{"compound": "HfZrSi2", "space_group": "Pmc21", "method": "PBE", "near-Fermi-level density of states (DOS, window half-width ≈ 0.2 eV) [states/eV per atom]": 0.253}
{"compound": "NbSe2Br2", "space_group": "C2/m", "system": "+3.6% biaxial strain in the (001) plane", "method": "HSE06@PBE", "calculated lowest direct bandgap [eV]": 1.239}
{"compound": "rhombohedral TaMoCN", "space_group": "R3m", "method": "AM05", "near-Fermi-level density of states (DOS, window half-width ≈ 0.2 eV) [states/eV per atom]": 0.347, "mean carrier speed at the Fermi energy [10⁵ m/s]": 5.819}
{"compound": "tetragonal Ta2O5", "space_group": "I4/mmm", "method": "PBEsol", "remark": "without LO-TO splitting", "maximum zone-center phonon frequency (no LO-TO splitting) [cm-1]": 1044}
{"compound": "rhombohedral Zr3Te2S", "space_group": "R32", "system": "under biaxial strain of -0.8% in the (0001) plane", "method": "PBE", "εzz (z normal to the (0001) plane) [%]": 0.648}
{"compound": "SnO", "system": "sheet, +2% biaxial strain in its plane", "method": "SevenNet-0 (machine-learned potential)", "frequency of the lowest Γ-point optical mode (negative values denote imaginary frequencies) [cm-1]": 96.29}
{"compound": "rhombohedral MnB2ZrO6", "space_group": "R-3", "system": "constrained to the MgB2ZrO6 lattice", "method": "PBE", "net magnetization [μB per atom]": 0.50}
{"compound": "trigonal InGaAlN3", "space_group": "P3m1", "method": "r2SCAN", "harmonic mean of the directional hole effective masses [m0]": 0.582}
{"compound": "Ti3SiC4", "space_group": "P-43m", "method": "HSE06", "calculated energy gap [eV]": 1.73}
{"compound": "orthorhombic BaSnHf2O6", "space_group": "Pmm2", "system": "under biaxial strain of +1.6% in the (001) plane", "method": "r2SCAN", "distance from O to its farthest first-shell neighbor [angstrom]": 2.128, "εzz (z normal to the (001) plane) [%]": -1.057}
{"compound": "hexagonal TiMoN2", "space_group": "P-6m2", "method": "PBEsol", "remark": "without LO-TO splitting", "maximum zone-center phonon frequency (no LO-TO splitting) [cm-1]": 610}
{"compound": "rhombohedral C", "space_group": "R-3", "observed": "C (diamond, Fd-3m): smallest direct gap = 7.02 eV (single crystal, 295 K, type IIb, optical)", "method": "r2SCAN+D3(BJ)-ATM", "calculated lowest direct bandgap [eV]": 5.017}
{"compound": "tetragonal TiNbCN", "space_group": "P4/mmm", "method": "WC", "near-Fermi-level density of states (DOS, window half-width ≈ 0.2 eV) [states/eV per atom]": 0.386, "mean carrier speed at the Fermi energy [10⁵ m/s]": 7.098}
{"compound": "cubic Si3N4", "space_group": "Fd-3m", "system": "constrained to the Ge3N4 lattice", "method": "PBE", "remark": "doubtful", "harmonic mean of the directional hole effective masses [m0]": 0.819}
{"compound": "tetragonal ReSO6", "space_group": "I4/mmm", "system": "under 7.5 GPa pressure", "method": "r2SCAN", "near-Fermi-level density of states (DOS, window half-width ≈ 0.4 eV) [states/eV per atom]": 0.272}
{"compound": "YFeCu", "space_group": "Imma", "system": "-1% biaxial strain in the (001) plane", "method": "PBE", "distance from Y to its farthest first-shell neighbor [angstrom]": 3.182, "εzz (z normal to the (001) plane) [%]": 1.057}
{"compound": "tetragonal perovskite BaTiO3", "system": "under biaxial strain of -1.5% in the (001) plane", "method": "PET-OMAD-S (machine-learned potential)", "frequency of the lowest Γ-point optical mode (negative values denote imaginary frequencies) [cm-1]": 121.0}
{"compound": "Sn2SSe", "space_group": "Pmn21", "system": "+3% biaxial strain in the (010) plane", "method": "rev-vdW-DF2", "electron effective mass m* [m0]": 0.24}
{"compound": "monoclinic Nb6As5P", "space_group": "C2", "system": "under biaxial strain of +3% in the (001) plane", "method": "PBEsol", "strain energy Es [meV per atom]": 34.92, "average in-plane stress (tensile positive) [GPa]": 10.66}
{"compound": "rhombohedral Sb", "space_group": "R-3m", "system": "under 3 GPa pressure", "observed": "Sb (R-3m) at ambient pressure: volume = 29.99 Å³/atom (78 K, diffraction)", "method": "PET-OMAD-S (machine-learned potential)", "average volume per atom [A^3/atom]": 27.9}
{"compound": "tetragonal CaCrO4", "space_group": "I4_1/amd", "system": "under biaxial strain of -0.75% in the (001) plane", "observed": "unstrained CaCrO4 (I41/amd): volume = 13.89 Å³/atom (diffraction)", "method": "revPBE", "average volume per atom [A^3/atom]": 14.6}
{"compound": "trigonal ordered Ge0.25Si0.75O2", "space_group": "P3m1", "method": "PBEsol", "ΔHf [eV per atom]": -2.54}
{"compound": "CdSiO3", "space_group": "Imm2", "system": "on the lattice of ZnSiO3", "observed": "unstrained CdSiO3 (P21/c): band gap = 5.1 eV (powder, 10 K, synchrotron UV-VUV luminescence excitation edge)", "method": "PBEsol", "calculated energy gap [eV]": 2.71}
{"compound": "rhombohedral GeSi2N4", "space_group": "R3m", "system": "under 8 GPa pressure", "method": "TPSS", "average volume per atom [A^3/atom]": 8.6}
{"compound": "tetragonal CdZrO2Br2", "space_group": "P4mm", "method": "HSE06@PBE", "calculated energy gap [eV]": 2.98}
{"compound": "orthorhombic PbB2CGe", "space_group": "Ima2", "system": "under 6 GPa pressure", "method": "revPBE", "remark": "doubtful", "near-Fermi-level density of states (DOS, window half-width ≈ 0.2 eV) [states/eV per atom]": 0.152}
{"compound": "monoclinic Ge2Bi2Te5", "space_group": "Cm", "system": "under biaxial strain of -1.6% in the (001) plane", "method": "PBE", "remark": "doubtful: the k-points may have missed a band edge, or a crossing of bands", "calculated lowest direct bandgap [eV]": 0.291}
{"compound": "tetragonal YGaAl2N4", "space_group": "P-42m", "method": "PBEsol", "B0 [GPa]": 165}
{"compound": "cubic YAu2Tl", "space_group": "Fm-3m", "method": "PBEsol", "ΔHf [eV per atom]": -0.58}
{"compound": "tetragonal Mo2CoNi2", "space_group": "I4mm", "system": "constrained to the Fe2CoNi2 lattice", "method": "PBEsol", "net magnetization [μB per atom]": 0.31}
{"compound": "tetragonal Hg5S2Se2Te", "space_group": "I-4m2", "method": "Stillinger-Weber (force field)", "Hill-averaged shear modulus GH [GPa]": 18.29, "Young's modulus (Voigt–Reuss–Hill average) [GPa]": 49.31, "elastic tensor component C11 [GPa]": 76.96, "elastic tensor component C12 [GPa]": 37.41, "elastic tensor component C13 [GPa]": 46.07, "elastic tensor component C33 [GPa]": 74.38}
{"compound": "tetragonal BaSc2ZrO6", "space_group": "I-42m", "method": "PBEsol", "harmonic mean of the directional hole effective masses [m0]": 1.103}